r2SCAN, Reuss's bound at 300 K run on columbite MgNb2O6 finished: bulk modulus in the Reuss approximation at room temperature from the r2SCAN meta-GGA = 143.4 GPa
r2SCAN, Reuss's bound at 300 K run on ordered CsHg0.5Cd0.5F3 (Fm-3m, cubic) finished: bulk modulus in the Reuss approximation at room temperature from the r2SCAN meta-GGA = 58.7 GPa
r2SCAN, Reuss's bound at 300 K run on BeAlB3O7 (P-43m, cubic) finished: bulk modulus in the Reuss approximation at room temperature from the r2SCAN meta-GGA = 200.3 GPa
r2SCAN, Reuss's bound at 300 K run on NaBa3Nd3Si6O20 (Ama2) finished: bulk modulus in the Reuss approximation at room temperature from the r2SCAN meta-GGA = 88.1 GPa
r2SCAN, Reuss's bound at 300 K run on Y4Co3Ga16 (P4/mmm) finished: bulk modulus in the Reuss approximation at room temperature from the r2SCAN meta-GGA = 91.0 GPa
r2SCAN, Reuss's bound at 300 K run on Hf2TiTaAl3 (P6mm, hexagonal) finished: bulk modulus in the Reuss approximation at room temperature from the r2SCAN meta-GGA = 133.1 GPa
r2SCAN, Reuss's bound at 300 K run on Si3PON5 (P1, triclinic) finished: bulk modulus in the Reuss approximation at room temperature from the r2SCAN meta-GGA = 140.1 GPa
r2SCAN, Reuss's bound at 300 K run on Ni3CuGe6 (I4/mmm) finished: bulk modulus in the Reuss approximation at room temperature from the r2SCAN meta-GGA = 111.7 GPa
r2SCAN, Reuss's bound at 300 K run on ScAl3Se6 (P-31c, trigonal) finished: bulk modulus in the Reuss approximation at room temperature from the r2SCAN meta-GGA = 12.6 GPa
r2SCAN, Reuss's bound at 300 K run on B2 NiAl (Pm-3m) finished: bulk modulus in the Reuss approximation at room temperature from the r2SCAN meta-GGA = 168.3 GPa [experiment: bulk modulus = 158 GPa]
r2SCAN, Reuss's bound at 300 K run on HfGeO4 (I41/amd, tetragonal) finished: bulk modulus in the Reuss approximation at room temperature from the r2SCAN meta-GGA = 213.7 GPa [experiment: HfGeO4 (I41/a): bulk modulus = 242 GPa (high-pressure angle-dispersive powder X-ray diffraction)]
r2SCAN, Reuss's bound at 300 K run on TiNiB (Cmcm) finished: bulk modulus in the Reuss approximation at room temperature from the r2SCAN meta-GGA = 209.6 GPa
r2SCAN, Reuss's bound at 300 K run on Mg3IrO6 (R-3, rhombohedral) finished: bulk modulus in the Reuss approximation at room temperature from the r2SCAN meta-GGA = 136.4 GPa
r2SCAN, Reuss's bound at 300 K run on ScSbO4 (Cmmm, orthorhombic) finished: bulk modulus in the Reuss approximation at room temperature from the r2SCAN meta-GGA = 179.8 GPa
r2SCAN+rVV10, Reuss's bound at 300 K run on Ta2Fe4ZnSi (P4/mmm) finished: bulk modulus in the Reuss approximation at room temperature from the r2SCAN meta-GGA = 252.8 GPa
r2SCAN, Reuss's bound at 300 K run on GaVO4 (P2/c, monoclinic) finished: bulk modulus in the Reuss approximation at room temperature from the r2SCAN meta-GGA = 11.8 GPa